DFT (r2SCAN) gives Pd<sub>7</sub>Ga<sub>3</sub> [C2/m, no. 12] a volume per atom of 15 Å³ per atom. r²SCAN+rVV10 gives Hg3Mo3Te2Se4 [P321] (no spin) a volume per atom of 24 Å³ per atom. r²SCAN+rVV10 gives AcReN<sub>3</sub> [Pm-3m, no. 221] a volume per atom of 13 Å³ per atom. DFT (r2SCAN) gives PdTeSe [P3m1, no. 156] a volume per atom of 23 Å³ per atom. DFT (r2SCAN) gives La<sub>3</sub>LuO [Pm-3m, no. 221] (ISPIN = 1) a volume per atom of 28 Å³ per atom. r²SCAN+rVV10 gives PbZrSn<sub>5</sub>F<sub>16</sub> [Cc, no. 9] a volume per atom of 17 Å³ per atom. DFT (r2SCAN) predicts that PtPb4 [P4/nbm] has a volume per atom of 28 Å³ per atom. As measured, it has a volume of 26.55 Å³/atom (diffraction). DFT (PBEsol) predicts that ScMoGe [P4/nmm, no. 129] has a volume per atom of 17 Å³ per atom.